Calculated properties

formula	symmetry	system	functional	remark	result	measured
wurtzite aluminum phosphide	-	-	PBE	-	atomic volume 20.9 Å3/atom	-
Tl2CO3 (thallium carbonate)	C2/m, No. 12	+4.5% biaxial strain in the (010) plane	r²SCAN	-	distance from carbon to the furthest atom in its first coordination sphere 1.306 Å; strain along the (010) plane normal -3.146 %	-
Cr4AlCuS8	F-43m, No. 216	-1.5% biaxial strain in the (001) plane	r²SCAN	-	maximum atom-resolved spin moment 2.740 Bohr magnetons	unstrained Cr4AlCuS8 (F-43m): ordered moment 2.2 μB (for Cr, 2 K, powder neutron diffraction)
BN (boron nitride)	P-6m2, No. 187	+2.25% shear strain between [1-100] and [0001]	HSE03	-	computed minimum vertical band gap 5.572 eV	BN (hexagonal (layered), P63/mmc): smallest direct gap 6.42 eV (film, 300 K, photocurrent excitation spectroscopy)
ordered GeTe0.5Se0.5	-	atomically thin sheet, +1% uniaxial strain along a shortest lattice vector	PBE	-	CBM effective mass 0.12 m0	-
HfZrPdPtSi2	Pmc21	-	PBE0	-	computed bandgap energy 0.00 eV	-
WC-type molybdenum mononitride	P-6m2, No. 187	+1.6% biaxial strain in the (0001) plane	PET-MAD-S 1.6 (machine-learned potential)	-	lowest optical-branch frequency at the BZ center (negative for an imaginary mode) 309.3 cm⁻¹	-
CuInS2 (copper indium sulfide)	P6_3/mmc, No. 194	-	PBEsol+U	-	K0 67 GPa	CuInS2 (chalcopyrite, I-42d): bulk modulus 71.1 GPa
Al2ScGaO6	R3, No. 146	+1.6% biaxial strain in the (11-20) plane	PBE	-	CBM effective mass 0.42 m0	-
SnCuF6	R-3, No. 148	-	PBE+U	-	average DOS within approximately ±0.2 eV of the Fermi level 0.479 states/eV per atom; spin polarization near the Fermi level -100 %; maximum atom-resolved spin moment 0.796 Bohr magnetons	-
Ni9PtFeMn	P4mm, No. 99	-1.6% biaxial strain in the (110) plane	PBEsol	-	net magnetic moment μ 0.98 μB per atom	-
Cs2PbSnI6	P4/m	-	PBEsol	-	E_f -1.17 eV atom⁻¹	-
Pb5Si3C4	Pm, No. 6	-	PET-OMat-S (machine-learned potential)	-	K0 36 GPa	-
Ge5C	I-4m2	-	vdW-DF-cx	-	computed bandgap energy 0.00 eV	-
Nb2PbSrO6	P4/mmm, No. 123	-	optB88-vdW	doubtful: it includes the strain energy of another functional's geometry	E_f -2.80 eV atom⁻¹	-
monoclinic hafnium oxide	P2_1/c, No. 14	-1.5% biaxial strain in the (100) plane, other dimensions held	GW (G0W0@PBE)	-	computed bandgap energy 5.55 eV	unstrained HfO2 (monoclinic, P21/c): band gap 6.0 eV (approximate)